Calculated properties

Formula	Symmetry	Method	Volume [Å³/atom]	observed
RbInS2	I4/mcm	AM05	27.8	RbInS2 (C2/c): volume 29.33 Å³/atom (diffraction)